Calculated properties

LuPO4 (P4/nbm)
functional: DFT-LDA
remark: doubtful: it includes the strain energy of another functional's geometry
ΔE_f: -3.19 eV atom⁻¹
measured: LuPO4 (I41/amd): formation enthalpy = -1956 kJ/mol (powder, 298.15 K, oxide-melt solution calorimetry)

BaMoFeP2 (I-4m2, tetragonal)
functional: DFT (r2SCAN)
remark: doubtful: it includes the strain energy of another functional's geometry
ΔE_f: -0.79 eV atom⁻¹

Zr4CuAs (P4/mcc, tetragonal)
functional: DFT (r2SCAN)
ΔE_f: -0.56 eV atom⁻¹

CoPd2Ge8 (P-1, triclinic)
functional: PET-OMat-S (machine-learned potential)
ΔE_f: -0.08 eV atom⁻¹

LiHTe (Pmc21, orthorhombic)
functional: SevenNet-0 (machine-learned potential)
ΔE_f: -0.43 eV atom⁻¹

ordered Sn0.5Si0.5 (P21, monoclinic)
functional: hybrid DFT (HSE06)
ΔE_f: 0.26 eV atom⁻¹

Hf3Ta4TiSi4 (Amm2, orthorhombic)
functional: DFT (PBEsol)
ΔE_f: -0.70 eV atom⁻¹

Fe4Al3Si (P4/mmm, tetragonal)
functional: DFT-LDA
remark: doubtful: it includes the strain energy of another functional's geometry
ΔE_f: -0.51 eV atom⁻¹

SnPt3Te8 (P-3m1, trigonal)
functional: MACE-MPA-0 (machine-learned potential)
ΔE_f: -0.36 eV atom⁻¹

MnPt5 (Cmmm, orthorhombic)
functional: PET-OMat-S (machine-learned potential)
ΔE_f: -0.25 eV atom⁻¹

BiRhBr6 (C2, monoclinic)
functional: r²SCAN+D3(BJ)
ΔE_f: -0.87 eV atom⁻¹

Pd4CuIn (C2/m, monoclinic)
functional: r²SCAN+rVV10
ΔE_f: -0.33 eV atom⁻¹

BaPtGa3 (I4mm, tetragonal)
functional: PET-MAD-S 1.6 (machine-learned potential)
ΔE_f: -0.73 eV atom⁻¹

Sc5ZrAu4 (P4/mmm, tetragonal)
functional: DFT (PBEsol)
ΔE_f: -0.66 eV atom⁻¹

SrAgSbSe3 (P21/m, monoclinic)
functional: PET-OMat-S+D3(BJ) (machine-learned potential)
ΔE_f: -0.80 eV atom⁻¹

Ta2AuAl (P4/mmm, tetragonal)
functional: DFT (r2SCAN)
ΔE_f: -0.20 eV atom⁻¹

HfZrCoNi (Amm2)
functional: mBEEF
remark: doubtful: it includes the strain energy of another functional's geometry
ΔE_f: -0.45 eV atom⁻¹

BaSr3Ni2H8 (Amm2)
functional: DFT (PBEsol)
ΔE_f: -0.39 eV atom⁻¹

SrCaHgAs2 (Cmc21, orthorhombic)
functional: r²SCAN+SOC
remark: doubtful: it includes the strain energy of another functional's geometry
ΔE_f: -1.10 eV atom⁻¹

OsSi2 (Cmce, orthorhombic)
functional: optB86b-vdW
remark: doubtful: it includes the strain energy of another functional's geometry
ΔE_f: -0.40 eV atom⁻¹
measured: formation enthalpy = -114.7 kJ/mol

Sc2Ni2Si (Immm)
functional: PET-OMat-S (machine-learned potential)
ΔE_f: -0.71 eV atom⁻¹

ZnCdAc4O8 (Cmmm, orthorhombic)
functional: DFT (r2SCAN)
ΔE_f: -2.92 eV atom⁻¹

Ni4GeSi (Pmn21)
functional: hybrid DFT (HSE06)
remark: doubtful: it includes the strain energy of another functional's geometry
ΔE_f: -0.46 eV atom⁻¹

ZrMnZn4 (F-43m, cubic)
functional: DFT-LDA
ΔE_f: -0.14 eV atom⁻¹

Ag2CuInSe4 (I-42m)
functional: optB88-vdW
remark: doubtful: it includes the strain energy of another functional's geometry
ΔE_f: -0.17 eV atom⁻¹

In2Sb4O8BrCl (I4/mmm, tetragonal)
functional: rMS-RPBEl
remark: doubtful: it includes the strain energy of another functional's geometry
ΔE_f: -1.14 eV atom⁻¹

Cu3Sn (Pm-3m)
functional: DFT (PBEsol)
ΔE_f: 0.02 eV atom⁻¹
measured: Cu3Sn (ε): formation enthalpy = -30 kJ/mol

Ir2AuSi2 (I4/mmm, tetragonal)
functional: optB88-vdW
remark: doubtful: it includes the strain energy of another functional's geometry
ΔE_f: -0.38 eV atom⁻¹

InSiS3 (P-31m, trigonal)
functional: MS1
remark: doubtful: it includes the strain energy of another functional's geometry
ΔE_f: -0.60 eV atom⁻¹

In2Te3 (P1, triclinic), freestanding sheet, 1 layer
functional: r²SCAN+D3(BJ)
ΔE_f: -0.33 eV atom⁻¹

SrIr2SnSb (P4/nmm)
functional: PET-OMAD-S (machine-learned potential)
ΔE_f: -0.48 eV atom⁻¹

Zr2Pt2Ga (C2/c, monoclinic)
functional: MS-PBEl
remark: doubtful: it includes the strain energy of another functional's geometry
ΔE_f: -1.03 eV atom⁻¹